Calculated properties

RbKSe in Pnma; r²SCAN+rVV10; volume: 35.1 Å³/atom
tetragonal TaHf$_{2}$LuO$_{8}$ in #121; DFT (r2SCAN); volume: 11.4 Å³/atom
rhombohedral HfMnO$_{3}$ in #161; r²SCAN+U; volume: 12.1 Å³/atom
trigonal NbBS in #164; DFT (r2SCAN); volume: 14.7 Å³/atom
monoclinic Hg$_{2}$Ag$_{7}$Cl$_{11}$ in #12; DFT (r2SCAN); volume: 23.5 Å³/atom
monoclinic NiFePO$_{4}$F in #15; PBE+U; volume: 11.9 Å³/atom
Na5GaO4 in P42mc; DFT (r2SCAN); volume: 14.1 Å³/atom [lab value: Na5GaO4 (Pbca): volume 13.79 Å³/atom (diffraction)]
rhombohedral MnNiCl$_{6}$ in #148; r²SCAN+rVV10; volume: 19.6 Å³/atom